Simulation summary

When ordered Cd0.8Zn0.2Se0.4Te0.6 [R3m] is calculated with LAK (remark: doubtful: it includes the strain energy of another functional's geometry), the heat of formation is -0.64 eV/atom. When CdSSe2Zn2 [Cm] is calculated with PET-OMAD-S (machine-learned potential), the bulk elastic modulus is 62 GPa. When ordered Cs0.5K0.5Br0.5I0.5 [R3m] is calculated with r2SCAN, the a-axis length is 5.055 Å, the c lattice constant is 25.24 Å, the crystal density is 3.378 g/cm^3, the mean nearest-neighbor separation is 3.499 Å, the shortest center-to-vertex distance in the Br coordination polyhedron is 3.404 Å and the longest Br–X distance (X = first-shell neighbor) is 3.640 Å. When MgY3N [Pm-3m] (-3% biaxial strain in the (001) plane) is calculated with HSE06, the calculated band gap is 0.00 eV. We ran PET-MAD-S 1.6 (machine-learned potential) on Zn5SSe3Te [R3m] and found that its elastic stiffness c44 is 26.40 GPa, its Poisson's ratio (Voigt–Reuss–Hill average) is 0.286, its polycrystalline longitudinal sound velocity is 4.378 km/s, its S-wave velocity of the polycrystalline material is 2.395 km/s and its Debye characteristic temperature from elastic data is 278.8 K. We ran rMS-RPBEl on ordered Ba0.5Sr0.5AlGaO4 [P-3] and found that its calculated band gap is 3.99 eV. When CaAg2Ga [R-3m] is calculated with LDA, the volume per atom is 19.9 Å³ per atom. When ordered In0.2Al0.8P0.8As0.2 [R3m] is calculated with PBEsol (remark: without LO-TO splitting), the ω_max(Γ) is 460 1/cm. We ran HSE06 on CrV7 [I4/mmm] and found that its volume per atom is 12.7 Å³ per atom. We ran r2SCAN on PdRh2Zn3 [P4/mmm] (at 8 gigapascals) and found that its volume per atom is 13.0 Å³ per atom. When NbRuVW [F-43m] (lattice fixed to that of VWMoRu) is calculated with r2SCAN, the mean nearest-neighbor separation is 2.670 Å and the ⟨dNN⟩ (Nb site, 8-fold coordination) is 2.670 Å. When S5Sn4Sr [Immm] is calculated with HSE06, the calculated band gap is 0.52 eV. When TaS2 (Fmm2) is measured, the volume is 35.06 Å³/atom (diffraction). We ran optPBE-vdW on tantalum disulfide [Cm] and found that its volume per atom is 20.4 Å³ per atom. When BPSi2 [I-42d] (uniaxial strain ∥ [100]: -1.2%) is calculated with PBEsol, the strain energy is 1.313 meV per atom and the uniaxial stress σ (positive in tension) is -2.166 GPa. When Li2Sr2Te5Th [C2/m] is calculated with r2SCAN, the volume per atom is 32.8 Å³ per atom. We ran AM05 on Cs2O4Rb2Th [C2/m] and found that its electron band mass is 0.51 m0. When Pb5HgSe3Te3 [P3m1] is calculated with PBEsol0 (remark: doubtful: the step to a band edge, which was taken from another method's bands, may not hold here), the calculated band gap is 1.12 eV. We ran HLE17 on PoSe2 [C2/m] and found that its hole effective mass mh* harmonically averaged over directions is 0.320 m0. When HgPb3STe3 [R3m] is calculated with optB86b-vdW (remark: doubtful: it includes the strain energy of another functional's geometry), the heat of formation is -0.34 eV/atom. When AuF6NO2 [P2/m] (at 1.5 gigapascals) is calculated with rVV10 (remark: without LO-TO splitting), the ω_max(Γ) is 2312 1/cm. When CGeSi6Sn2 [Cm] is calculated with PET-MAD-S 1.6 (machine-learned potential), the Hill shear modulus is 49.50 GPa, the VRH Young's modulus is 123.7 GPa, the maximum zone-centre phonon frequency ω_max of the modelled cell is 584.9 1/cm, the mixing energy relative to Ge3Si6C and Sn3Si6C in the Cm structure is 48.89 meV per atom, the Poisson's ratio (Voigt–Reuss–Hill average) is 0.249 and the Vickers hardness HV from an empirical formula is 7.475 GPa. When Ra2AuInO4 [P4/mmm] (-0.75% biaxial strain in the (110) plane) is calculated with r2SCAN+D3(BJ), the calculated band gap is 1.94 eV. We ran SevenNet-l3i5 (machine-learned potential) on Ga2TaTi4V [I4/mmm] (biaxially strained by +2% in the (001) plane) (remark: doubtful: it relaxed to a cell whose proportions differ from the given one's by over 8%) and found that its volume per atom is 16.3 Å³ per atom. When ordered Zr0.25Ti0.75 [Cmcm] is calculated with PBEsol, the heat of formation is 0.05 eV/atom. Experimentally, AgSe2Y (orthorhombic, AgErSe2 type, P212121) has a density of 5.79 g/cm³ (X-ray density). When AgSe2Y [C2/m] is calculated with r2SCAN, the a-axis length is 15.57 Å, the cell parameter along the b axis is 4.190 Å, the c lattice constant is 7.217 Å, the crystal density is 5.612 g/cm^3, the mean nearest-neighbor separation is 2.701 Å and the conventional unit-cell parameter β is 116.9 degrees. When ordered Cd0.8Mg0.2Se0.4Te0.6 [Imm2] is calculated with r2SCAN0, the calculated band gap is 2.59 eV. We ran PBEsol on MgCdSe2 [P-4m2] and found that its calculated band gap is 1.33 eV. When Hf3ScZr [Cm] is calculated with r2SCAN, the volume per atom is 22.8 Å³ per atom. When TaZr3CN3 [Pmm2] (on the lattice of HfZr3CN3) is calculated with HSE03 (remark: doubtful: the k-mesh, or the interpolation on it, may be too coarse), the density of states N(E) averaged over approximately EF ± 0.2 eV is 0.270 states/eV per atom. When cubic trivanadium silicide (uniaxial strain ∥ [111]: +0.8%) is calculated with r2SCAN (remark: without LO-TO splitting), the ω_max(Γ) is 356 1/cm. When AlCuNi2 [Pmmm] is calculated with MS-B86bl, the density of states N(E) averaged over approximately EF ± 0.2 eV is 0.339 states/eV per atom, the average Fermi velocity is 5.594 10⁵ m/s and the relative total energy (P4/mmm phase taken as zero) is 50.99 meV per atom. We ran PET-OMat-S (machine-learned potential) on PPd2 [Fm-3m] and found that its lowest zone-centre optic mode frequency (negative when imaginary) is 155.4 1/cm.